Calculated properties

As measured, BP (F-43m) has a smallest direct gap of 4.25 eV (film, photo- and electroreflectance). At the HSE06 hybrid DFT level, zinc-blende BP shows a calculated lowest direct band-gap energy E<sub>dir</sub> of 4.390 eV.

As measured, unstrained AlN (wurtzite, P63mc) has a band gap of 6.2 eV (298 K). According to HSE06 hybrid DFT, w-AlN (+1.6% uniaxial strain along [0001]) has a calculated lowest direct band-gap energy E<sub>dir</sub> of 5.349 eV.

At the HSE06@PBE level, ordered Al$_{0.125}$In$_{0.125}$Ga$_{0.75}$As [I$\bar{4}$2m] (uniaxial strain ∥ [100]: +1%, transverse dimensions constant) shows a calculated lowest direct band-gap energy E<sub>dir</sub> of 1.346 eV.

According to DFT-LDA, orthorhombic ZnSnN<sub>2</sub> [Pna2<sub>1</sub>] has a calculated lowest direct band-gap energy E<sub>dir</sub> of 0.186 eV.

In the lab, unstrained AlAs (F-43m) shows a smallest direct gap of 3.02 eV (at room temperature). At the WC level, zinc-blende AlAs (+2% biaxial strain in the (111) plane, other dimensions held) shows a calculated lowest direct band-gap energy E<sub>dir</sub> of 1.265 eV.

At the DFT (PBE) level, zinc mercury telluride (ZnHgTe<sub>2</sub>) [P-4m2] shows a calculated lowest direct band-gap energy E<sub>dir</sub> of 0.157 eV.

At the PBEsol+D3 level, In<sub>4</sub>P<sub>3</sub>As [Amm2] (+2% uniaxial strain along [001]) shows a calculated lowest direct band-gap energy E<sub>dir</sub> of 0.148 eV.

According to DFT (PBE), yttrium scandium gallium nitride (Y<sub>6</sub>ScGaN<sub>8</sub>) [C2/m] (-3% uniaxial strain along [010]) has a calculated lowest direct band-gap energy E<sub>dir</sub> of 0.494 eV.